Relaxed structures from a DFT study of Ir on Li's site in LiNbO3 (R3c)

They can include metastable forms and reference structures, such as a clean host or a free molecule. Learned potentials proposed many of the starting structures, and made any amorphous part.

A periodic cell (IrLi37Nb38O114, charge +5, atomic moments summing to 2.8 μB), relaxed in r2SCAN:
190
Lattice="7.7065 10.3818 4.6279 12.8441 -1.4831 -4.6279 -5.1376 11.8649 -4.6279" pbc="T T T"
Ir 7.704 10.382 -9.085
O 8.346 9.017 -7.804
O 6.201 10.509 -7.804
O 8.565 11.621 -7.804
Li 5.113 8.898 -6.952
Li 10.285 8.881 -6.952
Li 7.714 13.368 -6.952
Nb 10.302 5.942 -6.219
Nb 2.56 10.353 -6.219
Nb 10.251 14.852 -6.219
Nb 7.704 10.382 -6.108
O 12.158 2.987 -5.352
O 9.27 4.58 -5.354
O 6.81 5.748 -5.365
O 4.456 7.485 -5.371
O 9.582 7.494 -5.391
O 6.725 8.991 -5.365
O 11.839 9.018 -5.371
O -0.928 10.224 -5.352
O 4.264 10.202 -5.392
O 9.398 10.23 -5.366
O 1.896 11.929 -5.355
O 6.989 11.926 -5.365
O 12.165 11.925 -5.365
O 4.138 13.473 -5.365
O 9.267 13.452 -5.391
O 6.818 14.645 -5.371
O 11.947 14.64 -5.355
O 11.883 17.938 -5.352
O 11.952 5.745 -5.343
O 1.564 9.023 -5.343
O 9.597 16.38 -5.343
Li 10.288 3.022 -4.66
Li 0.038 11.825 -4.66
Li 12.786 16.3 -4.66
Li 2.56 7.425 -4.613
Li 7.711 7.399 -4.604
Li 12.837 7.406 -4.612
Li 5.117 11.868 -4.604
Li 10.284 11.879 -4.604
Li 7.715 16.316 -4.613
Nb 10.095 0.134 -4.019
Nb -2.367 13.435 -4.018
Nb 15.383 17.578 -4.019
Nb 12.852 4.442 -3.908
Nb 7.747 4.451 -3.934
Nb -0.015 8.894 -3.908
Nb 5.112 8.896 -3.904
Nb 10.286 8.881 -3.905
Nb 2.546 13.309 -3.934
Nb 7.713 13.369 -3.904
Nb 12.817 13.385 -3.934
Nb 10.274 17.811 -3.908
O 10.984 1.511 -3.059
O 3.553 3.098 -3.053
O 8.699 3.068 -3.062
O 13.87 3.072 -3.056
O 11.164 4.243 -3.062
O 6.128 7.545 -3.051
O -1.711 8.699 -3.056
O 8.599 8.714 -3.055
O 5.811 10.442 -3.056
O 10.949 10.436 -3.051
O 16.089 10.431 -3.053
O 0.658 10.456 -3.062
O -1.618 11.978 -3.059
O 8.702 11.992 -3.056
O 0.872 13.179 -3.062
O 6.035 13.166 -3.051
O 13.541 14.901 -3.062
O 11.29 16.449 -3.061
O 3.47 17.62 -3.053
O 13.747 17.658 -3.059
O 10.953 19.378 -3.056
O 8.573 -0.135 -3.029
O 5.802 1.538 -3.048
O 6.022 4.271 -3.047
O 3.256 6.002 -3.047
O 8.388 5.98 -3.044
O 13.516 5.976 -3.035
O 11.273 7.524 -3.043
O 0.981 7.553 -3.035
O 3.444 8.722 -3.043
O 13.722 8.721 -3.047
O 3.55 11.991 -3.043
O 13.838 11.981 -3.047
O 11.174 13.176 -3.043
O 16.314 13.158 -3.048
O -1.84 14.888 -3.029
O 3.253 14.895 -3.048
O 8.395 14.902 -3.043
O 6.135 16.425 -3.047
O 16.379 16.395 -3.029
O 0.996 16.451 -3.048
O 8.614 17.62 -3.035
Li 7.664 1.506 -2.27
Li 10.283 5.926 -2.339
Li 15.35 5.902 -2.318
Li 0.002 6.002 -2.318
Li 5.15 5.973 -2.303
Li 2.556 10.378 -2.338
Li 7.704 10.382 -2.316
Li 12.799 10.375 -2.303
Li 5.163 14.799 -2.303
Li 10.275 14.844 -2.338
Li 15.411 14.786 -2.27
Li 0.037 14.855 -2.27
Li 7.762 19.244 -2.318
Nb 0.109 3.121 -1.766
Nb 17.791 7.435 -1.765
Nb 5.214 20.59 -1.766
Nb 5.182 3.049 -1.671
Nb 15.315 11.864 -1.67
Nb 2.616 16.232 -1.671
Nb 10.294 2.922 -1.631
Nb 2.563 7.418 -1.593
Nb 7.704 7.423 -1.607
Nb 12.842 7.412 -1.593
Nb -0.051 11.868 -1.63
Nb 5.142 11.861 -1.607
Nb 10.266 11.861 -1.607
Nb 7.707 16.316 -1.593
Nb 12.869 16.355 -1.63
O 4.121 1.569 -0.783
O 17.129 11.687 -0.783
O 1.863 17.892 -0.783
O 1.664 2.758 -0.722
O 6.795 2.785 -0.738
O 4.442 4.499 -0.717
O 9.582 4.486 -0.741
O 11.854 6.039 -0.733
O 1.554 6.051 -0.742
O 6.693 6.064 -0.734
O 4.231 7.243 -0.711
O 9.38 7.224 -0.733
O 14.531 7.222 -0.743
O 12.159 8.945 -0.711
O 1.868 8.96 -0.732
O 7.024 8.962 -0.74
O 17.327 8.964 -0.722
O 4.132 10.51 -0.732
O 9.275 10.503 -0.74
O 14.431 10.499 -0.717
O 1.659 11.704 -0.741
O 6.815 11.682 -0.74
O 11.95 11.666 -0.735
O 4.471 13.418 -0.734
O 9.601 13.413 -0.732
O 14.739 13.394 -0.738
O 1.579 14.969 -0.738
O 6.722 14.96 -0.71
O 11.872 14.957 -0.741
O 4.24 16.149 -0.717
O 9.391 16.148 -0.733
O 7.028 17.875 -0.742
O 4.121 19.425 -0.722
Li 5.143 8.925 -0.093
Li 10.247 8.892 -0.094
Li 7.723 13.329 -0.093
Li 2.558 4.51 0.011
Li 7.67 4.452 -0.028
Li 15.363 8.863 0.011
Li 12.857 13.318 -0.028
Li 2.585 13.378 -0.028
Li 5.191 17.775 0.011
Nb 10.246 5.823 0.63
Nb 2.485 10.46 0.63
Nb 10.381 14.863 0.63
Nb 5.139 5.943 0.718
Nb 7.704 10.382 0.695
Nb 12.83 10.38 0.718
Nb 5.142 14.823 0.718
O 3.464 5.75 1.597
O 10.98 7.431 1.577
O 5.833 7.492 1.619
O 3.511 9.021 1.578
O 8.692 9.005 1.566
O 13.836 9.027 1.596
O 6.018 10.217 1.566
O 11.142 10.208 1.62
O 8.403 11.926 1.565
O 6.137 13.448 1.62
O 8.621 14.696 1.577
O 5.813 16.37 1.596
Li 7.715 7.391 2.189
Li 5.108 11.869 2.188
Li 10.29 11.888 2.188
O 6.875 8.926 3.889
O 9.38 10.392 3.89
O 6.859 11.829 3.89

A periodic cell (IrLi37Nb38O114, charge -2), relaxed in r2SCAN:
190
Lattice="7.7065 10.3818 4.6279 12.8441 -1.4831 -4.6279 -5.1376 11.8649 -4.6279" pbc="T T T"
O 8.394 8.93 -7.616
O 6.053 10.486 -7.561
O 8.601 11.76 -7.529
Li 10.292 8.961 -6.983
Li 5.108 8.87 -6.906
Li 7.682 13.373 -6.874
Nb 10.256 5.94 -6.248
Nb 2.567 10.368 -6.229
Nb 7.699 10.382 -6.234
Nb 10.3 14.769 -6.249
O 9.277 4.551 -5.384
O 11.927 5.738 -5.379
O 6.834 5.773 -5.363
O 4.475 7.483 -5.36
O 1.592 8.984 -5.366
O 11.824 9.015 -5.371
O -0.848 10.093 -5.433
O 4.146 13.438 -5.366
O 6.804 14.62 -5.36
O 11.98 14.657 -5.36
O 9.614 16.358 -5.371
O 11.856 17.895 -5.363
O 12.237 2.962 -5.327
O 9.573 7.459 -5.338
O 6.725 9.011 -5.318
O 4.238 10.202 -5.342
O 9.372 10.199 -5.336
O 1.864 11.897 -5.344
O 7.002 11.901 -5.305
O 12.159 11.937 -5.334
O 9.287 13.462 -5.317
O -2.954 11.671 -5.115
Li 10.32 2.915 -4.664
Li 2.587 7.426 -4.617
Li 7.707 7.411 -4.585
Li 12.83 7.388 -4.629
Li -0.092 11.865 -4.635
Li 5.127 11.855 -4.583
Li 10.279 11.858 -4.614
Li 7.735 16.275 -4.647
Li 12.855 16.307 -4.621
Nb -2.732 13.42 -4.055
Nb 12.816 4.37 -3.962
Nb 10.25 -0.058 -3.885
Nb 7.727 4.45 -3.925
Nb -0.013 8.904 -3.943
Nb 5.157 8.901 -3.909
Nb 10.265 8.9 -3.924
Nb 2.575 13.325 -3.912
Nb 7.699 13.321 -3.903
Nb 12.846 13.352 -3.916
Nb 10.268 17.761 -3.938
Nb 15.41 17.833 -3.935
O 5.811 1.512 -3.051
O 3.618 3.12 -3.099
O 11.14 4.244 -3.059
O 6.049 4.276 -3.053
O 3.287 6.016 -3.065
O 8.397 5.981 -3.055
O 13.487 5.977 -3.073
O 0.997 7.539 -3.055
O 11.249 7.531 -3.051
O -1.689 8.727 -3.053
O 3.467 8.742 -3.05
O 0.659 10.443 -3.067
O 13.82 11.975 -3.051
O 11.173 13.173 -3.055
O 3.264 14.877 -3.053
O 8.396 14.871 -3.05
O 0.999 16.427 -3.051
O 6.128 16.385 -3.057
O 16.393 16.443 -3.065
O 3.473 17.6 -3.054
O 8.589 17.594 -3.056
O 13.728 17.634 -3.069
O 8.541 -0.186 -3.044
O 10.951 1.504 -3.036
O 8.685 3.065 -3.041
O 13.816 3.101 -2.988
O 6.137 7.54 -3.011
O 8.598 8.727 -3.016
O 13.718 8.712 -3.049
O 5.839 10.433 -3.01
O 10.954 10.438 -3.034
O 16.08 10.442 -3.045
O 3.569 11.974 -3.042
O 8.687 11.966 -3.014
O -1.55 12.111 -3.022
O 0.916 13.194 -3.026
O 6.031 13.162 -3.003
O 16.315 13.153 -3.029
O -1.919 14.914 -3.034
O 13.55 14.899 -3.048
O 11.273 16.424 -3.046
O 10.941 19.311 -3.043
Li 7.686 1.469 -2.309
Li -0.015 5.918 -2.297
Li 5.161 5.93 -2.298
Li 10.264 5.919 -2.324
Li 15.377 5.904 -2.338
Li 2.544 10.403 -2.299
Li 12.833 10.366 -2.301
Li -0.034 14.827 -2.334
Li 5.126 14.807 -2.281
Li 10.289 14.817 -2.31
Li 15.421 14.829 -2.317
Li 7.741 19.253 -2.296
Li 7.717 10.373 -2.167
Nb 0.156 2.856 -1.666
Nb -0.086 11.891 -1.654
Nb 5.141 20.628 -1.713
Nb 10.269 2.929 -1.627
Nb 5.153 2.969 -1.617
Nb 2.573 7.429 -1.619
Nb 12.842 7.363 -1.634
Nb 17.929 7.411 -1.628
Nb 7.711 7.452 -1.568
Nb 5.172 11.842 -1.563
Nb 10.27 11.86 -1.593
Nb 15.385 11.872 -1.595
Nb 2.57 16.296 -1.6
Nb 7.711 16.295 -1.612
Nb 12.871 16.321 -1.615
O 4.131 1.626 -0.773
O 11.855 5.999 -0.753
O 9.416 7.197 -0.757
O 19.27 10.57 -0.83
O 9.637 13.463 -0.794
O 4.116 19.34 -0.767
O 1.671 20.56 -0.779
O 6.827 2.77 -0.748
O 1.867 3.056 -0.745
O 4.497 4.53 -0.747
O 9.581 4.472 -0.735
O 1.592 6.093 -0.712
O 6.736 6.051 -0.72
O 14.515 7.218 -0.744
O 4.253 7.252 -0.734
O 12.154 8.918 -0.739
O 17.25 8.907 -0.683
O 1.875 8.96 -0.742
O 4.139 10.491 -0.724
O 9.286 10.535 -0.678
O 14.388 10.48 -0.744
O 1.648 11.669 -0.747
O 11.949 11.682 -0.724
O 17 11.7 -0.668
O 4.454 13.392 -0.71
O 14.692 13.419 -0.744
O 1.59 14.931 -0.726
O 6.721 14.928 -0.739
O 11.882 14.971 -0.746
O 4.251 16.118 -0.734
O 9.4 16.151 -0.745
O 1.876 17.829 -0.737
O 7.007 17.8 -0.719
O 7.081 8.953 -0.646
O 6.798 11.646 -0.644
Li 10.243 8.874 -0.073
Li 7.735 13.344 -0.051
Li 7.698 4.43 0.008
Li 2.657 4.561 0.045
Li 5.177 8.929 0.029
Li 15.374 8.876 0.019
Li 2.555 13.324 -0.002
Li 12.834 13.354 0.014
Li 5.124 17.765 0.024
Nb 5.153 5.936 0.701
Nb 10.277 5.867 0.677
Nb 12.842 10.348 0.692
Nb 2.526 10.411 0.677
Nb 5.153 14.806 0.72
Nb 10.285 14.863 0.694
Nb 7.797 10.435 0.949
O 8.583 12.182 1.301
O 8.787 8.855 1.434
O 3.473 5.759 1.572
O 11.036 7.385 1.568
O 5.825 7.479 1.574
O 3.545 9.033 1.581
O 13.827 8.992 1.576
O 6.005 10.218 1.576
O 11.154 10.188 1.583
O 6.182 13.484 1.583
O 8.64 14.72 1.599
O 5.813 16.371 1.574
Li 10.41 11.921 2.153
Li 7.683 7.37 2.295
Li 5.11 11.911 2.296
Ir 8.019 10.827 3.77

A periodic cell (IrLi15Nb16O48, charge +6, net moment 2 μB), relaxed in HSE06 with forces of up to 0.44 eV/Å left:
80
Lattice="-5.1376 -8.8986 0 -10.2753 0 0 -5.1376 -2.9662 -9.2559" pbc="T T T"
Ir -5.101 -2.968 -9.043
Nb -17.787 -10.277 -8.577
Nb -13.017 -10.273 -8.557
Nb -15.46 -6.162 -8.611
Nb -10.272 -5.926 -8.518
O -9.391 -10.656 -7.768
O -14.858 -4.297 -7.782
O -6.602 -2.81 -7.758
O -12.211 -8.898 -7.66
O -9.231 -7.221 -7.663
O -11.913 -6.193 -7.662
O -6.754 -6.111 -7.668
O -9.676 -4.382 -7.66
O -11.876 -2.778 -7.672
O -14.522 -10.56 -7.618
O -17.296 -8.829 -7.624
O -14.421 -7.261 -7.625
Li -10.292 -8.835 -7.029
Li -12.773 -4.465 -7.015
Li -7.744 -4.483 -7.03
Li -15.406 -8.884 -6.78
Nb -12.856 -7.377 -6.2
Nb -7.727 -7.437 -6.201
Nb -10.247 -2.965 -6.2
Nb -5.143 -2.943 -6.04
O -16.021 -10.35 -5.336
O -10.974 -10.332 -5.281
O -13.862 -8.691 -5.343
O -8.742 -8.719 -5.348
O -16.372 -7.645 -5.329
O -11.206 -7.628 -5.303
O -13.466 -5.859 -5.343
O -8.344 -5.874 -5.315
O -11.281 -4.294 -5.321
O -6.1 -4.31 -5.289
O -8.628 -3.201 -5.34
O -13.758 -3.121 -5.295
Li -15.367 -6.002 -4.755
Li -10.276 -5.938 -4.764
Li -12.944 -10.373 -4.747
Li -17.939 -10.295 -4.727
Nb -12.704 -4.386 -3.951
Nb -15.411 -8.899 -3.898
Nb -10.383 -8.826 -3.936
Nb -7.72 -4.588 -3.949
O -6.783 -9.131 -3.043
O -14.79 -7.361 -3.018
O -9.651 -7.361 -3.004
O -6.717 -5.792 -2.958
O -11.822 -5.741 -3.004
O -9.328 -4.677 -2.991
O -4.173 -4.61 -3.015
O -7.032 -2.974 -3.027
O -12.169 -2.924 -2.968
O -9.246 -1.315 -3.039
O -4.172 -1.29 -3.012
O -11.928 -9.074 -2.947
Li -7.71 -7.459 -2.457
Li -12.861 -7.372 -2.471
Li -10.24 -2.949 -2.456
Li -5.115 -2.948 -2.314
Nb -4.971 -5.754 -1.776
Nb -7.639 -1.713 -1.772
Nb -10.258 -5.948 -1.698
Nb -2.763 -1.419 -1.737
O -8.31 -8.832 -0.709
O -5.945 -7.563 -0.653
O -11.295 -7.257 -0.727
O -13.776 -6.208 -0.722
O -8.617 -6.162 -0.713
O -5.738 -4.458 -0.709
O -10.924 -4.397 -0.733
O -8.744 -2.763 -0.704
O -3.565 -2.747 -0.725
O -6.117 -1.718 -0.717
O -11.099 -1.424 -0.663
O -13.791 -8.937 -0.636
Li -7.611 -4.417 -0.006
Li -2.663 -4.388 -0.029
Li -5.165 -0.1 -0.028

A periodic cell (IrLi15Nb16O48, charge +5, net moment 3 μB), relaxed in HSE06:
80
Lattice="-5.1376 -8.8986 0 -10.2753 0 0 -5.1376 -2.9662 -9.2559" pbc="T T T"
Ir -5.135 -2.965 -9.051
Nb -17.799 -10.311 -8.588
Nb -12.985 -10.258 -8.583
Nb -15.447 -6.118 -8.582
Nb -10.273 -5.93 -8.516
O -9.397 -10.659 -7.775
O -14.801 -4.327 -7.773
O -6.619 -2.811 -7.77
O -12.205 -8.88 -7.659
O -9.24 -7.227 -7.661
O -11.916 -6.187 -7.667
O -6.761 -6.124 -7.666
O -9.671 -4.39 -7.66
O -11.858 -2.784 -7.665
O -14.488 -10.581 -7.633
O -17.325 -8.854 -7.63
O -14.423 -7.26 -7.627
Li -10.279 -8.856 -7.015
Li -12.801 -4.465 -7.023
Li -7.742 -4.473 -7.019
Li -15.409 -8.9 -6.805
Nb -12.846 -7.384 -6.196
Nb -7.728 -7.429 -6.198
Nb -10.253 -2.974 -6.198
Nb -5.136 -2.964 -6.066
O -16.021 -10.349 -5.351
O -13.855 -8.7 -5.351
O -8.741 -8.725 -5.351
O -10.954 -10.345 -5.305
O -16.368 -7.646 -5.343
O -11.202 -7.624 -5.306
O -13.465 -5.864 -5.347
O -8.341 -5.88 -5.313
O -11.283 -4.289 -5.315
O -6.102 -4.313 -5.294
O -8.625 -3.205 -5.345
O -13.758 -3.128 -5.297
Li -12.924 -10.38 -4.715
Li -17.938 -10.305 -4.711
Li -15.369 -6 -4.71
Li -10.273 -5.931 -4.741
Nb -15.408 -8.895 -3.906
Nb -10.36 -8.835 -3.93
Nb -7.715 -4.551 -3.933
Nb -12.743 -4.401 -3.932
O -6.783 -9.132 -3.055
O -9.254 -1.314 -3.051
O -11.921 -9.081 -2.971
O -14.786 -7.358 -3.049
O -9.651 -7.365 -3.004
O -11.828 -5.751 -3.001
O -6.726 -5.778 -2.966
O -9.342 -4.679 -3.002
O -4.18 -4.645 -3.017
O -7.062 -2.951 -3.021
O -12.177 -2.932 -2.97
O -4.163 -1.299 -3.015
Li -7.696 -7.455 -2.436
Li -12.876 -7.4 -2.434
Li -10.244 -2.939 -2.43
Li -5.133 -2.965 -2.322
Nb -10.272 -5.928 -1.688
Nb -4.998 -5.802 -1.726
Nb -7.666 -1.666 -1.726
Nb -2.746 -1.422 -1.724
O -13.749 -8.906 -0.678
O -8.324 -8.829 -0.729
O -5.963 -7.454 -0.674
O -11.29 -7.26 -0.728
O -13.763 -6.173 -0.72
O -8.62 -6.144 -0.719
O -10.916 -4.387 -0.724
O -5.741 -4.443 -0.715
O -8.743 -2.788 -0.726
O -3.565 -2.749 -0.72
O -6.117 -1.71 -0.712
O -11.116 -1.436 -0.673
Li -7.626 -4.402 -0.019
Li -2.647 -4.4 -0.021
Li -5.14 -0.086 -0.021

A periodic cell (IrLi15Nb16O48, charge +4, net moment 2 μB), relaxed in HSE06:
80
Lattice="-5.1376 -8.8986 0 -10.2753 0 0 -5.1376 -2.9662 -9.2559" pbc="T T T"
Ir -5.111 -2.985 -9.046
Nb -17.824 -10.305 -8.571
Nb -12.952 -10.244 -8.612
Nb -15.464 -6.103 -8.595
Nb -10.27 -5.929 -8.522
O -9.385 -10.618 -7.756
O -14.789 -4.351 -7.761
O -6.599 -2.815 -7.795
O -12.209 -8.864 -7.658
O -9.244 -7.231 -7.665
O -11.914 -6.178 -7.669
O -6.774 -6.132 -7.666
O -9.665 -4.395 -7.66
O -11.851 -2.78 -7.672
O -14.452 -10.597 -7.647
O -17.317 -8.851 -7.63
O -14.426 -7.241 -7.638
Li -10.276 -8.862 -7.009
Li -12.803 -4.464 -7.008
Li -7.734 -4.46 -7.015
Li -15.391 -8.901 -6.822
Nb -12.836 -7.385 -6.196
Nb -7.725 -7.42 -6.195
Nb -10.26 -2.979 -6.199
Nb -5.124 -2.957 -6.086
O -16.024 -10.342 -5.364
O -13.854 -8.7 -5.359
O -8.733 -8.724 -5.353
O -13.467 -5.861 -5.354
O -10.946 -10.342 -5.314
O -16.365 -7.635 -5.343
O -11.203 -7.627 -5.306
O -8.349 -5.876 -5.32
O -11.284 -4.278 -5.321
O -6.105 -4.299 -5.316
O -8.621 -3.198 -5.349
O -13.758 -3.13 -5.296
Li -12.912 -10.373 -4.711
Li -17.937 -10.315 -4.677
Li -15.37 -5.983 -4.678
Li -10.284 -5.928 -4.728
Nb -15.407 -8.896 -3.91
Nb -10.329 -8.862 -3.909
Nb -7.723 -4.532 -3.936
Nb -12.795 -4.416 -3.908
O -6.78 -9.134 -3.062
O -14.783 -7.368 -3.05
O -9.25 -1.318 -3.06
O -11.917 -9.082 -2.977
O -9.639 -7.366 -3.004
O -11.822 -5.761 -3.01
O -6.725 -5.764 -2.992
O -9.342 -4.672 -3.006
O -4.181 -4.681 -3.013
O -12.189 -2.94 -2.979
O -7.053 -2.943 -3.027
O -4.147 -1.295 -3.02
Li -7.667 -7.455 -2.402
Li -12.879 -7.4 -2.421
Li -10.262 -2.928 -2.412
Li -5.108 -2.983 -2.326
Nb -10.288 -5.939 -1.689
Nb -5.061 -5.876 -1.653
Nb -7.666 -1.66 -1.724
Nb -2.685 -1.43 -1.671
O -13.747 -8.913 -0.685
O -8.348 -8.837 -0.732
O -6.033 -7.373 -0.711
O -11.297 -7.258 -0.728
O -13.758 -6.17 -0.725
O -8.628 -6.129 -0.721
O -10.925 -4.399 -0.73
O -5.748 -4.433 -0.719
O -8.734 -2.798 -0.738
O -3.576 -2.757 -0.723
O -6.118 -1.701 -0.709
O -11.161 -1.513 -0.692
Li -7.64 -4.391 -0.013
Li -2.651 -4.408 -0.03
Li -5.137 -0.071 -0.015

A periodic cell (IrLi15Nb16O48, charge +3, net moment 1 μB), relaxed in HSE06:
80
Lattice="-5.1376 -8.8986 0 -10.2753 0 0 -5.1376 -2.9662 -9.2559" pbc="T T T"
Ir -5.157 -2.936 -9.026
Nb -17.821 -10.349 -8.609
Nb -12.938 -10.293 -8.571
Nb -15.445 -6.064 -8.584
Nb -10.277 -5.928 -8.526
O -9.396 -10.634 -7.764
O -14.771 -4.346 -7.768
O -12.209 -8.868 -7.663
O -9.254 -7.229 -7.663
O -11.915 -6.174 -7.667
O -6.768 -6.151 -7.666
O -9.662 -4.393 -7.664
O -11.846 -2.79 -7.662
O -6.698 -2.828 -7.713
O -14.478 -10.582 -7.647
O -17.352 -8.878 -7.645
O -14.425 -7.235 -7.639
Li -10.27 -8.871 -6.986
Li -12.823 -4.462 -7.005
Li -7.738 -4.474 -6.993
Li -15.415 -8.897 -6.84
Nb -12.832 -7.396 -6.196
Nb -7.73 -7.414 -6.198
Nb -10.264 -2.979 -6.197
Nb -5.149 -2.972 -6.108
O -16.031 -10.349 -5.355
O -13.851 -8.71 -5.358
O -8.738 -8.734 -5.358
O -16.363 -7.644 -5.351
O -13.47 -5.872 -5.352
O -10.941 -10.354 -5.314
O -11.203 -7.628 -5.316
O -8.34 -5.886 -5.324
O -11.284 -4.286 -5.322
O -6.114 -4.314 -5.301
O -8.63 -3.198 -5.344
O -13.774 -3.147 -5.322
Li -17.953 -10.331 -4.672
Li -15.381 -5.988 -4.672
Li -10.266 -5.932 -4.7
Li -12.896 -10.377 -4.649
Nb -15.409 -8.893 -3.908
Nb -10.302 -8.874 -3.904
Nb -7.696 -4.481 -3.899
Nb -12.791 -4.428 -3.914
O -6.779 -9.126 -3.056
O -14.782 -7.36 -3.056
O -9.261 -1.31 -3.051
O -11.904 -9.106 -3.006
O -9.643 -7.364 -3.007
O -11.84 -5.759 -3.006
O -6.729 -5.769 -2.977
O -9.354 -4.675 -3.011
O -4.195 -4.664 -3.028
O -12.194 -2.937 -2.994
O -7.084 -2.937 -3.022
O -4.135 -1.295 -3.013
Li -7.686 -7.451 -2.394
Li -12.874 -7.429 -2.393
Li -10.25 -2.926 -2.387
Li -5.145 -2.945 -2.322
Nb -10.256 -5.913 -1.672
Nb -5.046 -5.851 -1.666
Nb -7.712 -1.543 -1.629
Nb -2.641 -1.446 -1.643
O -13.593 -8.879 -0.725
O -8.337 -8.826 -0.743
O -6.012 -7.354 -0.699
O -11.274 -7.255 -0.729
O -13.759 -6.14 -0.724
O -8.631 -6.138 -0.714
O -10.918 -4.389 -0.724
O -5.752 -4.425 -0.717
O -8.729 -2.81 -0.741
O -3.565 -2.763 -0.718
O -6.099 -1.706 -0.713
O -11.172 -1.536 -0.686
Li -7.649 -4.406 -0.023
Li -2.627 -4.417 -0.005
Li -5.118 -0.069 -0.026

A periodic cell (IrLi15Nb16O48, charge +2), relaxed in HSE06 with forces of up to 0.37 eV/Å left:
80
Lattice="-5.1376 -8.8986 0 -10.2753 0 0 -5.1376 -2.9662 -9.2559" pbc="T T T"
Ir -5.143 -2.965 -8.997
Nb -17.9 -10.351 -8.584
Nb -12.89 -10.333 -8.583
Nb -15.426 -6.004 -8.583
Nb -10.272 -5.929 -8.547
O -14.465 -10.598 -7.674
O -9.395 -10.551 -7.71
O -17.345 -8.867 -7.664
O -12.209 -8.885 -7.669
O -14.42 -7.233 -7.667
O -9.253 -7.227 -7.674
O -11.909 -6.177 -7.68
O -6.756 -6.138 -7.677
O -14.712 -4.381 -7.706
O -9.662 -4.401 -7.672
O -6.718 -2.87 -7.696
O -11.856 -2.779 -7.671
Li -10.277 -8.86 -6.97
Li -12.8 -4.461 -6.975
Li -7.736 -4.48 -6.969
Li -15.405 -8.901 -6.896
Nb -12.836 -7.398 -6.216
Nb -7.72 -7.412 -6.214
Nb -10.266 -2.974 -6.217
Nb -5.136 -2.965 -6.141
O -16.033 -10.342 -5.372
O -13.851 -8.713 -5.371
O -8.727 -8.721 -5.361
O -16.357 -7.632 -5.36
O -13.467 -5.878 -5.361
O -8.635 -3.192 -5.352
O -10.938 -10.353 -5.319
O -11.206 -7.634 -5.338
O -8.332 -5.878 -5.348
O -11.288 -4.276 -5.345
O -6.107 -4.297 -5.309
O -13.773 -3.141 -5.311
Li -12.883 -10.376 -4.658
Li -17.955 -10.34 -4.661
Li -15.386 -5.966 -4.657
Li -10.271 -5.927 -4.681
Nb -15.409 -8.894 -3.918
Nb -10.295 -8.879 -3.908
Nb -7.704 -4.472 -3.907
Nb -12.813 -4.434 -3.91
O -6.78 -9.125 -3.069
O -14.779 -7.365 -3.062
O -9.263 -1.312 -3.062
O -11.912 -9.099 -3.011
O -9.643 -7.37 -3.021
O -11.836 -5.758 -3.023
O -6.723 -5.766 -3.001
O -9.346 -4.674 -3.024
O -4.194 -4.673 -3.034
O -12.193 -2.936 -3.006
O -7.08 -2.932 -3.027
O -4.139 -1.299 -3.03
Li -12.871 -7.412 -2.372
Li -7.682 -7.446 -2.371
Li -10.255 -2.94 -2.377
Li -5.136 -2.964 -2.338
Nb -10.271 -5.927 -1.64
Nb -5.089 -5.894 -1.639
Nb -7.706 -1.531 -1.636
Nb -2.619 -1.456 -1.639
O -8.351 -8.837 -0.758
O -8.725 -2.81 -0.756
O -13.591 -8.894 -0.711
O -6.058 -7.317 -0.72
O -11.29 -7.246 -0.73
O -13.759 -6.143 -0.744
O -8.638 -6.145 -0.716
O -10.909 -4.399 -0.726
O -5.76 -4.421 -0.731
O -3.572 -2.775 -0.734
O -6.097 -1.696 -0.721
O -11.193 -1.583 -0.712
Li -7.67 -4.426 -0.026
Li -2.6 -4.421 -0.022
Li -5.134 -0.032 -0.024

A periodic cell (IrLi15Nb16O48, charge +1, net moment 1 μB), relaxed in HSE06 with forces of up to 0.12 eV/Å left:
80
Lattice="-5.1376 -8.8986 0 -10.2753 0 0 -5.1376 -2.9662 -9.2559" pbc="T T T"
Li -7.729 -7.407 -9.252
Ir -5.147 -2.964 -8.967
Nb -17.845 -10.381 -8.61
Nb -12.901 -10.318 -8.58
Nb -15.441 -6.072 -8.634
Nb -10.27 -5.93 -8.537
O -14.468 -10.596 -7.662
O -9.397 -10.56 -7.696
O -12.202 -8.883 -7.659
O -14.4 -7.248 -7.662
O -9.268 -7.235 -7.663
O -11.909 -6.173 -7.668
O -14.745 -4.379 -7.687
O -9.647 -4.41 -7.657
O -6.738 -2.863 -7.694
O -17.37 -8.884 -7.615
O -6.776 -6.152 -7.639
O -11.837 -2.814 -7.642
Li -10.253 -8.882 -6.973
Li -12.831 -4.469 -6.997
Li -7.717 -4.487 -6.981
Li -15.407 -8.906 -6.881
Nb -12.844 -7.399 -6.213
Nb -7.69 -7.408 -6.242
Nb -10.271 -2.983 -6.208
Nb -5.112 -2.977 -6.175
O -16.035 -10.352 -5.356
O -13.856 -8.721 -5.363
O -13.474 -5.881 -5.351
O -8.63 -3.184 -5.351
O -10.936 -10.367 -5.326
O -8.741 -8.701 -5.335
O -16.35 -7.642 -5.342
O -11.218 -7.633 -5.329
O -8.334 -5.884 -5.337
O -11.274 -4.292 -5.326
O -6.105 -4.29 -5.309
O -13.762 -3.152 -5.305
Li -12.873 -10.379 -4.659
Li -7.686 -10.322 -4.667
Li -10.26 -5.948 -4.695
Li -15.384 -5.96 -4.645
Nb -15.403 -8.895 -3.905
Nb -10.274 -8.916 -3.937
Nb -7.685 -4.484 -3.941
Nb -12.813 -4.431 -3.902
O -6.778 -9.127 -3.056
O -9.273 -1.316 -3.052
O -11.92 -9.113 -3.007
O -14.768 -7.372 -3.045
O -9.657 -7.427 -2.994
O -11.836 -5.767 -3.02
O -6.713 -5.771 -3.009
O -9.336 -4.666 -3.045
O -4.191 -4.674 -3.03
O -12.179 -2.947 -2.993
O -7.09 -2.933 -2.999
O -4.125 -1.331 -3.037
Li -7.679 -7.452 -2.371
Li -12.834 -7.416 -2.363
Li -10.231 -2.945 -2.37
Li -5.137 -2.976 -2.329
Nb -10.217 -5.921 -1.718
Nb -7.677 -1.528 -1.655
Nb -5.088 -5.903 -1.622
Nb -2.615 -1.461 -1.624
O -8.361 -8.849 -0.752
O -13.593 -8.901 -0.682
O -6.063 -7.316 -0.721
O -11.331 -7.24 -0.665
O -8.61 -6.157 -0.717
O -13.776 -6.133 -0.722
O -10.929 -4.371 -0.679
O -5.765 -4.417 -0.724
O -8.726 -2.784 -0.732
O -3.567 -2.787 -0.72
O -6.078 -1.698 -0.709
O -11.203 -1.58 -0.696
Li -7.673 -4.411 -0.022
Li -5.133 -0.017 -0.017
